Computed values

HSE06 predicts that Sc<sub>3</sub>CuGa<sub>5</sub> (No. 189) (remark: without LO-TO splitting) has a maximum zone-center phonon frequency (no LO-TO splitting) of 254 cm⁻¹.
MACE-MPA-0 (machine-learned potential) gives MgLu2SiO6 (R-3) a shear modulus (VRH average) of 69.67 GPa, a Hill-averaged Young's modulus of 172.8 GPa, a second-order elastic constant C<sub>11</sub> of 271.8 GPa, a second-order elastic constant C<sub>12</sub> of 88.99 GPa, a second-order elastic constant C<sub>13</sub> of 15.62 GPa and a second-order elastic constant C<sub>33</sub> of 229.9 GPa.
r²SCAN predicts that Ti2GaN (R3m) has a (ρλ)_ab of 12.94 10⁻¹⁶ Ω m², an out-of-plane (c-axis) ρλ product of 20.72 10⁻¹⁶ Ω m² and a ΔE (vs. P63/mmc phase) of 30.13 meV per atom.
LDA+SOC predicts that In<sub>4</sub>Sb<sub>3</sub>Bi (No. 215) has a min. optical phonon freq. at Γ (imag. as negative) of 30.55 cm⁻¹.
rev-vdW-DF2 gives K<sub>2</sub>Li<sub>2</sub>SnTe<sub>4</sub> (No. 21) a m<sub>e</sub>* of 0.25 m0.
HISS+SOC gives BaScCuTe<sub>3</sub> (No. 11) a calculated bandgap energy of 0.94 eV.
PBE0 gives TiSiO<sub>4</sub> (No. 82) a calculated direct gap E<sub>g</sub>,dir of 6.945 eV.
Experimentally, Au (Fm-3m) has a resistivity of 2.22 μΩ cm (293 K). PBEsol gives hcp Au (P63/mmc) (started as hcp) a phonon-induced electrical resistivity in the c direction at room temperature of 3.096 uOhm cm and a mean free path of electrons at room temperature of 29.73 nm.
HSE06 gives ordered Sn<sub>0.5</sub>Ge<sub>0.2</sub>Si<sub>0.3</sub> (No. 44) a formation energy of 0.13 eV per atom.
When unstrained Ni3Co (Fm-3m) is measured, the saturation moment per atom is 0.9 μB (extrapolated to 0 K and infinite field, magnetic induction). r2SCAN+SOC gives L12 Ni3Co (Pm-3m) (+1.6% biaxial strain in the (001) plane) (remark: doubtful: the cells may be in different spin or electronic states, so their differences needn't come from the stated change) a magnetization M of 1.03 μB/atom.
PET-MAD-S 1.6 (machine-learned potential) predicts that ordered LiMg<sub>0.5</sub>Zn<sub>0.5</sub>As (No. 115) has an excess enthalpy over a mechanical mixture of F-43m LiMgAs and F-43m LiZnAs of 14.46 meV per atom.
rVV10 gives alpha-Bi<sub>2</sub>SeO<sub>5</sub> (+0.8% uniaxial strain along [001]) a strain energy per atom of 0.300 meV per atom and an applied uniaxial stress (σ > 0 for tension) of 0.730 GPa.
Measurements on Ba2SnO4 (I4/mmm) find a volume of 16.17 Å³/atom (diffraction). rigid-ion Morse (force field) gives Ruddlesden-Popper Ba<sub>2</sub>SnO<sub>4</sub> (No. 139) a volume of 16.4 A^3/atom.
HSE06 predicts that AlPbO<sub>3</sub> (No. 162) (+1% uniaxial strain along [11-20], other dimensions held) has a mean nearest-neighbour distance of 1.934 Å, a minimum first-shell distance around Pb of 2.070 Å and a longest Pb–X distance (X = first-shell neighbor) of 2.071 Å.
r²SCAN predicts that NbRuCu2 (P4/mmm) has a calculated bandgap energy of 0.00 eV.
HSE06 predicts that HfCoCuAl (Pmm2) (on the lattice of TiCoCuAl) has a D(E) averaged from about 0.2 eV below to about 0.2 eV above E<sub>F</sub> of 0.441 states/eV per atom and a mean Fermi velocity ⟨v<sub>F</sub>⟩ of 5.321 10⁵ m/s.
HSE06 predicts that ScSb<sub>2</sub>Se<sub>3</sub>SBr (No. 8) has a calculated bandgap energy of 1.79 eV.
PBEsol predicts that PTe (No. 139) (remark: without LO-TO splitting) has a maximum zone-center phonon frequency (no LO-TO splitting) of 362 cm⁻¹.
PET-MAD-S 1.6 (machine-learned potential) predicts that CsRbGeBr2Cl2 (I4mm) has a formation energy of -1.61 eV per atom.
r²SCAN predicts that BaZn2GeSn (I4mm) has a volume of 23.8 A^3/atom.
PBEsol predicts that ordered In<sub>0.5</sub>Al<sub>0.5</sub>P<sub>0.5</sub>Sb<sub>0.5</sub> (No. 26) has a m<sub>e</sub>* of 0.13 m0.
PBEsol predicts that Ni<sub>2</sub>CuAl (No. 139) (-0.5% biaxial strain in the (001) plane) has a volume of 11.2 A^3/atom.
WC gives NaAlS2 (P-4m2) a formation energy of -1.17 eV per atom.
r2SCAN+D3(BJ)-ATM+SOC predicts that Zr2MoAu (Fm-3m) (+3% biaxial strain in the (001) plane, other dimensions held) has a D(E) averaged from about 0.2 eV below to about 0.2 eV above E<sub>F</sub> of 0.814 states/eV per atom, a mean Fermi velocity ⟨v<sub>F</sub>⟩ of 3.806 10⁵ m/s, a strain energy per atom of 34.57 meV per atom and a direction-averaged in-plane stress σ<sub>ip</sub> (positive for tension) of 9.222 GPa.
PBEsol predicts that CoPt<sub>2</sub>Al<sub>4</sub> (No. 166) (-1.2% biaxial strain in the (0001) plane) has a D(E) averaged from about 0.2 eV below to about 0.2 eV above E<sub>F</sub> of 0.180 states/eV per atom, a strain energy per atom of 4.298 meV per atom and a direction-averaged in-plane stress σ<sub>ip</sub> (positive for tension) of -3.972 GPa.
PBEsol+SOC predicts that Co<sub>4</sub>Al<sub>3</sub>Ge (No. 47) has a magnetization M of 0.18 μB/atom.
PBEsol gives MoPtGe (No. 11) a D(E) averaged from about 0.2 eV below to about 0.2 eV above E<sub>F</sub> of 0.601 states/eV per atom, a shear modulus (VRH average) of 55.09 GPa, a Hill-averaged Young's modulus of 151.8 GPa, a Hill-averaged Poisson ratio of 0.378, a speed of sound (longitudinal, polycrystalline) of 4.604 km/s and a transverse acoustic velocity v<sub>T</sub> in polycrystalline form of 2.040 km/s.
PBEsol predicts that full-Heusler NbFe<sub>2</sub>Ga has a D<sub>calc</sub> of 9.139 g/cm^3, a mean nearest-neighbour distance of 2.530 Å, a cell parameter a of 5.842 Å and a ⟨d<sub>NN</sub>⟩ (Nb site, 8-fold coordination) of 2.530 Å.
PET-OMat-S (machine-learned potential) gives TaRh (No. 129) a bulk modulus K of 206 GPa.
vdW-DF-cx predicts that Ti<sub>3</sub>Rh (No. 225) (remark: not the ground state) has a volume of 15.0 A^3/atom.
r²SCAN predicts that FeNi<sub>4</sub> (No. 71) (+3% biaxial strain in the (100) plane, other dimensions held) has a D(E) averaged from about 0.2 eV below to about 0.2 eV above E<sub>F</sub> of 0.936 states/eV per atom, a spin polarization around the Fermi energy of -68.84 %, a maximum atom-resolved spin moment of 3.124 Bohr magnetons, a strain energy per atom of 27.80 meV per atom and a direction-averaged in-plane stress σ<sub>ip</sub> (positive for tension) of 12.76 GPa.
r2SCAN-L gives Hf2 P1 Si1 Te2 (P-4m2) (remark: doubtful: it includes the strain energy of another functional's geometry) a formation energy of -0.82 eV per atom.